DFT results

Ti2InC MAX phase by r²SCAN0 → effective isotropic shear modulus μ 117 GPa, polycrystalline elastic modulus E 280 GPa, isotropic Poisson's ratio 0.193, C11 335 GPa, C12 83.8 GPa, C13 59.4 GPa
RbTiO(PO4) [Pna21] by PBE → effective isotropic shear modulus μ 47.1 GPa, polycrystalline elastic modulus E 118 GPa, isotropic Poisson's ratio 0.247, C11 141 GPa, C12 40.5 GPa, C13 44.3 GPa
tetragonal Li2B4O7 [I41cd] by RPBE (remark: it relaxed far from the starting structure) → effective isotropic shear modulus μ 40.2 GPa, polycrystalline elastic modulus E 91.7 GPa, isotropic Poisson's ratio 0.140, C11 118 GPa, C12 15.9 GPa, C13 27.6 GPa [experiment: C11 130.9 GPa (tetragonal), C12 4.6 GPa (single crystal, 298 K), C13 30 GPa (single crystal)]
half-Heusler TiCoSb [F-43m] by PBE+D3 → effective isotropic shear modulus μ 83.2 GPa, polycrystalline elastic modulus E 212 GPa, isotropic Poisson's ratio 0.274, C11 286 GPa, C12 90.9 GPa, C13 90.9 GPa [experiment: Young's modulus 196 GPa (sound velocities)]
hexagonal close-packed Tm by optB86b-vdW → effective isotropic shear modulus μ 32.0 GPa, polycrystalline elastic modulus E 78.7 GPa, isotropic Poisson's ratio 0.229, C11 91.3 GPa, C12 28.2 GPa, C13 25.1 GPa [experiment: shear modulus 30.5 GPa (CRC handbook value), Young's modulus 74 GPa (CRC handbook value), Poisson's ratio 0.213 (hcp), C11 92.5 GPa (ultrasonic velocities at room temperature), C12 33.5 GPa (ultrasonic velocities at room temperature)]
crocoite (PbCrO4) by RPBE (remark: it relaxed far from the starting structure) → effective isotropic shear modulus μ 10.7 GPa, polycrystalline elastic modulus E 26.9 GPa, isotropic Poisson's ratio 0.254, C11 66.2 GPa, C12 7.2 GPa, C13 15.8 GPa
WB4 [P63/mmc] by MS2 → effective isotropic shear modulus μ 163 GPa, polycrystalline elastic modulus E 416 GPa, isotropic Poisson's ratio 0.277, C11 579 GPa, C12 140 GPa, C13 99.9 GPa
hexagonal SrIn2As2 [P63/mmc] by LAK → effective isotropic shear modulus μ 33.9 GPa, polycrystalline elastic modulus E 82.1 GPa, isotropic Poisson's ratio 0.212, C11 95.1 GPa, C12 23.9 GPa, C13 25.8 GPa
half-Heusler LaPdBi by revPBE+D3 → effective isotropic shear modulus μ 36.8 GPa, polycrystalline elastic modulus E 95.8 GPa, isotropic Poisson's ratio 0.300, C11 142 GPa, C12 48.5 GPa, C13 48.5 GPa [experiment: Young's modulus 83 GPa (half-Heusler, polycrystal, spark plasma sintered, PEM)]
C49 ZrSi2 by BEEF-vdW → effective isotropic shear modulus μ 97.9 GPa, polycrystalline elastic modulus E 234 GPa, isotropic Poisson's ratio 0.194, C11 238 GPa, C12 78.1 GPa, C13 88.3 GPa [experiment: Young's modulus 234.8 GPa (ceramic, 293 K, hot pressed, grain size 20-30 um), Poisson's ratio 0.22]
beta-alumina (NaAl11O17) by vdW-DF-cx → effective isotropic shear modulus μ 70.2 GPa, polycrystalline elastic modulus E 183 GPa, isotropic Poisson's ratio 0.304, C11 324 GPa, C12 126 GPa, C13 67.2 GPa [experiment: Young's modulus 210 GPa (β-Al2O3), Poisson's ratio 0.25 (β-Al2O3), C11 338 GPa (beta alumina, single crystal, inelastic neutron scattering), C12 143 GPa (beta alumina, single crystal, inelastic neutron scattering)]
filled skutterudite CeFe4P12 [Im-3] by r²SCAN+D3 → effective isotropic shear modulus μ 150 GPa, polycrystalline elastic modulus E 351 GPa, isotropic Poisson's ratio 0.167, C11 390 GPa, C12 68.3 GPa, C13 68.3 GPa
CeS [Fm-3m] by revTPSS → effective isotropic shear modulus μ 54.4 GPa, polycrystalline elastic modulus E 137 GPa, isotropic Poisson's ratio 0.256, C11 260 GPa, C12 9.7 GPa, C13 9.7 GPa
rhombohedral B4C [R-3m] by AM05 → effective isotropic shear modulus μ 172 GPa, polycrystalline elastic modulus E 414 GPa, isotropic Poisson's ratio 0.203, C11 503 GPa, C12 125 GPa, C13 77.4 GPa [experiment: shear modulus 197.2 GPa (ceramic, ultrasonic velocities), Young's modulus 450 GPa, Poisson's ratio 0.18 (typical polycrystalline ceramic, density 2.52 g/cm3)]
LiI [Fm-3m] by revPBE+D3 → effective isotropic shear modulus μ 19.4 GPa, polycrystalline elastic modulus E 46.5 GPa, isotropic Poisson's ratio 0.200, C11 53.7 GPa, C12 11.9 GPa, C13 11.9 GPa [experiment: shear modulus 10.89 GPa (NaCl structure, polycrystal, 298 K, Voigt-Reuss-Hill average of single-crystal constants, from single-crystal elastic constants), Young's modulus 27.45 GPa (NaCl structure, polycrystal, 298 K, Voigt-Reuss-Hill average of single-crystal constants, from single-crystal elastic constants), Poisson's ratio 0.264 (single crystal, 300 K), C11 28.5 GPa (single crystal, 298 K), C12 14 GPa (rock salt, single crystal)]
inverse spinel Fe3O4 by PBE+D3 (remark: D3 may have made this false) → effective isotropic shear modulus μ 54.5 GPa, polycrystalline elastic modulus E 148 GPa, isotropic Poisson's ratio 0.359, C11 238 GPa, C12 144 GPa, C13 144 GPa [experiment: shear modulus 60.3 GPa (magnetite, inverse spinel, single crystal, Voigt-Reuss-Hill average from single-crystal constants, GHz ultrasonic interferometry), Young's modulus 219 GPa (magnetite), Poisson's ratio 0.263 (cubic, polycrystal, 293 K), C11 270 GPa (magnetite, spinel, single crystal, 298 K), C12 106 GPa (magnetite, single crystal, 298 K)]